At the GGA-PBE level, MgPdO2 (magnesium palladium oxide) [Pmna, #53] shows a speed of sound (shear waves, polycrystal) of 2.534 km/s and a Debye temperature derived from elastic moduli of 368.0 K.
At the GGA-PBEsol level, TaNb [Cmmm] shows a speed of sound (shear waves, polycrystal) of 2.060 km/s and a Debye temperature derived from elastic moduli of 265.9 K. Experimentally, Nb0.5Ta0.5 (alloy, Im-3m) has a Debye temperature of 261 K.
According to GGA-PBE, Al2GaAsSb2 [P3m1, #156] has a speed of sound (shear waves, polycrystal) of 2.695 km/s and a Debye temperature derived from elastic moduli of 293.9 K.
According to GGA-PBE, SnSi7 (tin silicide) [I-42m, #121] has a speed of sound (shear waves, polycrystal) of 4.292 km/s and a Debye temperature derived from elastic moduli of 504.3 K.
According to GGA-PBEsol, Mg4GeSnO8 [P2/m, #10] has a speed of sound (shear waves, polycrystal) of 4.380 km/s and a Debye temperature derived from elastic moduli of 661.3 K.
At the SevenNet-l3i5 (machine-learned potential) level, SnGe (tin germanide) [F-43m, #216] shows a speed of sound (shear waves, polycrystal) of 1.683 km/s and a Debye temperature derived from elastic moduli of 184.0 K.
According to GGA-PBE, Al3As2Sb [P3m1, #156] has a speed of sound (shear waves, polycrystal) of 3.037 km/s and a Debye temperature derived from elastic moduli of 340.3 K.
According to GGA-PBEsol, Al3PAs2 [P3m1] has a speed of sound (shear waves, polycrystal) of 3.553 km/s and a Debye temperature derived from elastic moduli of 419.7 K.
According to spline MEAM (force field), hexagonal diamond Si [P63/mmc] has a speed of sound (shear waves, polycrystal) of 4.722 km/s and a Debye temperature derived from elastic moduli of 577.2 K. As measured, Si (cubic, Fd-3m) has a transverse speed of sound of 5.344 km/s (0 K). As measured, Si (phase not stated) has a Debye temperature of 645 K (low-temperature value).
According to r²SCAN+D3(BJ), ZrSe2 (zirconium selenide) [I41/amd, #141] has a speed of sound (shear waves, polycrystal) of 2.530 km/s and a Debye temperature derived from elastic moduli of 280.8 K.
According to GGA-PBE, Al7P2As5 [R3m, #160] has a speed of sound (shear waves, polycrystal) of 3.579 km/s and a Debye temperature derived from elastic moduli of 417.8 K.
At the GGA-PBEsol level, Ag [Fm-3m, #225] shows a speed of sound (shear waves, polycrystal) of 1.808 km/s and a Debye temperature derived from elastic moduli of 237.5 K. When it is measured, the transverse speed of sound is 1690 m/s (fcc) and the Debye temperature is 216 K (from elastic constants, from measured elastic constants).
According to EDIP (force field), 3C-SiC [F-43m] has a speed of sound (shear waves, polycrystal) of 6.885 km/s and a Debye temperature derived from elastic moduli of 1040 K. As measured, SiC (F-43m) has a Debye temperature of 1200 K (3C, quoted as acoustic-phonon Debye temperature, approximate). As measured, SiC (phase not stated) has a transverse speed of sound of 7.27 km/s.
According to MACE-MPA-0 (machine-learned potential), Sn2SiGeO8 [Pmmm, #47] has a speed of sound (shear waves, polycrystal) of 4.031 km/s and a Debye temperature derived from elastic moduli of 606.1 K.
At the GGA-PBE level, β-tin Ge [I41/amd] shows a speed of sound (shear waves, polycrystal) of 2.349 km/s and a Debye temperature derived from elastic moduli of 288.2 K. Experimentally, Ge (cubic, Fd-3m) has a transverse speed of sound of 3.207 km/s (0 K). Experimentally, Ge (phase not stated) has a Debye temperature of 374 K (low-temperature value).
According to PET-OMAD-S (machine-learned potential), wurtzite GaAs [P63mc] has a speed of sound (shear waves, polycrystal) of 2.636 km/s and a Debye temperature derived from elastic moduli of 308.1 K. In the lab, GaAs (F-43m) shows a transverse speed of sound of 3.35 km/s (300 K) and a Debye temperature of 360 K (effective value at 300 K).
According to PBE+D3(BJ), body-centered tetragonal ZnO has a speed of sound (shear waves, polycrystal) of 2.458 km/s and a Debye temperature derived from elastic moduli of 355.0 K. In experiments on ZnO (P63mc), the transverse speed of sound is 2835 m/s, or 2.835 km/s (ceramic, microwave sintered, extrapolated to zero porosity, ultrasonic velocity) and the Debye temperature is 414 K (calorimetric, T→0 limit from published cryogenic heat capacities).
According to PBE+D3(BJ), AlBAsSb [R3m, #160] has a speed of sound (shear waves, polycrystal) of 3.443 km/s and a Debye temperature derived from elastic moduli of 413.0 K.
According to PET-OMat-S (machine-learned potential), W2NbCN2 [Cm] (Cm order with 67% unlike pairs) has a speed of sound (shear waves, polycrystal) of 3.305 km/s and a Debye temperature derived from elastic moduli of 490.1 K.
At the GGA-PBE level, RuFe [Pm-3m] (remark: doubtful) shows a speed of sound (shear waves, polycrystal) of 3.092 km/s and a Debye temperature derived from elastic moduli of 438.4 K.
According to RPBE, Mg2Hg3Se5 (magnesium mercury selenide) [Imm2, #44] has a speed of sound (shear waves, polycrystal) of 1.597 km/s and a Debye temperature derived from elastic moduli of 172.4 K.
According to GGA-PBEsol, Al3P2As [P3m1] has a speed of sound (shear waves, polycrystal) of 3.921 km/s and a Debye temperature derived from elastic moduli of 469.1 K.
According to MACE-MPA-0 (machine-learned potential), Sc3BiO6 (scandium bismuth oxide) [R-3, #148] (R3-ordered, unlike-pair fraction 12%) has a speed of sound (shear waves, polycrystal) of 3.077 km/s and a Debye temperature derived from elastic moduli of 435.6 K.
At the r²SCAN level, SiSn [R-3m, #166] shows a speed of sound (shear waves, polycrystal) of 2.502 km/s and a Debye temperature derived from elastic moduli of 276.5 K.
According to vdW-DF2, MgZn3Se4 (magnesium zinc selenide) [Cm, #8] has a speed of sound (shear waves, polycrystal) of 2.230 km/s and a Debye temperature derived from elastic moduli of 248.7 K.
According to DFT-LDA, Ca2InSb (calcium indium antimonide) [Amm2, #38] has a speed of sound (shear waves, polycrystal) of 2.284 km/s and a Debye temperature derived from elastic moduli of 248.7 K.
At the GGA-PBE level, Cd2Sb2O7 [C2/m] shows a speed of sound (shear waves, polycrystal) of 2.054 km/s and a Debye temperature derived from elastic moduli of 271.5 K.
At the GGA-PBE level, Li2K2GeSe4 [Fddd, #70] shows a speed of sound (shear waves, polycrystal) of 1.735 km/s and a Debye temperature derived from elastic moduli of 191.7 K.
At the PBE+D3(BJ) level, rocksalt InN [Fm-3m, #225] shows a speed of sound (shear waves, polycrystal) of 3.505 km/s and a Debye temperature derived from elastic moduli of 496.0 K. Experimentally, InN (P63mc) has a Debye temperature of 660 K (calorimetric, fit over narrow temperature range, heat capacity Debye fit).
According to GGA-PBEsol, cubic HfO2 [Fm-3m] has a speed of sound (shear waves, polycrystal) of 3.304 km/s and a Debye temperature derived from elastic moduli of 501.6 K. In the lab, HfO2 (P21/c) shows a Debye temperature of 484 K (polycrystal, from elastic constants, from sonic-resonance elastic moduli).
According to r²SCAN, PaN [P63/mmc] has a speed of sound (shear waves, polycrystal) of 2.121 km/s and a Debye temperature derived from elastic moduli of 286.3 K.
According to PW91, GeZrO4 [Cmmm, #65] has a speed of sound (shear waves, polycrystal) of 4.247 km/s and a Debye temperature derived from elastic moduli of 622.6 K.